Q: What does HSE06 give for WMoS2Se2 in Pm?
A: The calculated E$_{gap}$ is 1.4 eV.
Experimentally, WMoS2Se2 (alloy, P63/mmc) has an optical gap of 1.74 eV (nanostructure, UV-Vis absorbance).

Q: What does PBE+D3(BJ) give for gamma-gallium selenide in R3m, no. 160 (biaxially strained by -0.75% in the (0001) plane)?
A: The calculated E$_{gap}$ is 1.0 eV.
Experimentally, unstrained GaSe (R3m) has a band gap of 2.0 eV.